Al6P2AsSb3 in P3m1 was studied in DFT (r2SCAN), where its length of lattice vector a equals 4.129 angstrom, its lattice constant c equals 20.48 angstrom, its mass per unit volume equals 3.647 g cm⁻³ and its average nearest-neighbour interatomic distance equals 2.488 angstrom.
Within DFT (PBEsol), Mg4ZnSe5 in R3m is found to have a min. optical phonon freq. at Γ (imag. as negative) of 30.85 cm-1, an average high-frequency dielectric constant of 5.250, a direction-averaged n(0) of 2.291 and a birefringence (ne − no) of -0.040.
Within DFT (r2SCAN), Pd₃Ga₂ in I4/mmm is found to have a mean atomic volume of 15 Å³/atom.
Within DFT (r2SCAN), alpha-GeTe in R3m (remark: without LO-TO splitting) is found to have a highest-frequency Γ mode without LO–TO splitting of 158 cm-1. Measurements on it find a highest zone-centre phonon of 127 cm⁻¹ (rhombohedral ferroelectric, Raman scattering).